Calculated properties

When CdZn$_{5}$S$_{4}$TeSe (space group Cm) is calculated with GLLB-SC, the mean electron mass is 0.16 electron masses. We ran SCAN on neutral carbon at an interstitial site (C$_{\mathrm{i}}$) in r-TiAl$_{2}$ (24-atom simulation cell, Al-rich chemical potentials) (remark: doubtful: it includes the strain energy of another functional's geometry) and found that its defect formation energy is 0.0 eV. We ran vdW-DF-C09 on B1 potassium hydride and found that its volume is 22 Å³ per atom. Measurements on it find a volume of 23.15 Å³/atom (diffraction). We ran PBE on NaIn (space group Pm-3m) (remark: doubtful) and found that its energy of mixing from Na and In in the Im-3m structure is -80.32 meV/atom. We ran PBE on ZrSn$_{2}$GeSi$_{2}$N$_{8}$ (space group Pm) and found that its volume is 14 Å³ per atom. When the indium aluminum arsenide In$_{4}$AlAs$_{5}$ (space group R3m) is calculated with PET-MAD-S 1.6 (machine-learned potential) (remark: without LO-TO splitting), the top optical phonon is 364 cm⁻¹. When B$_{2}$AsN (space group Cm) is calculated with PBEsol, the mean electronic relative permittivity is 8.451 and the long-wavelength refractive index (mean over directions) is 2.907. We ran PBEsol on a neutral vacant oxygen site (VO) in zinc aluminate spinel (vs. pure elements, 28 atoms/cell) and found that its defect formation energy is 5.9 eV. We ran PBEsol on a (110)-oriented film of copper zinc oxide CuZnO$_{2}$ (~8 Å thick ({110} of the parent tetragonal lattice)) and found that its lattice constant a is 3.437 Å, its lattice constant b is 7.762 Å, its mean distance to the nearest neighbour is 1.882 Å and its height between the outermost atoms is 5.967 Å. We ran PBE on FeB-type hafnium monosilicide(100) (13.6 Å slab) and found that its work function is 2.7 eV. When the (110) surface of MgLaHg2 (space group Fm-3m) (5.3 Å film) is calculated with PBE, the surface energy is 0.7 J/m². We ran PBE+D3(BJ) on MgZnGe2O6 (space group R3) and found that its computed widest gap near the Fermi level is 3.273 eV and its computed gap between filled and empty levels is 3.273 eV.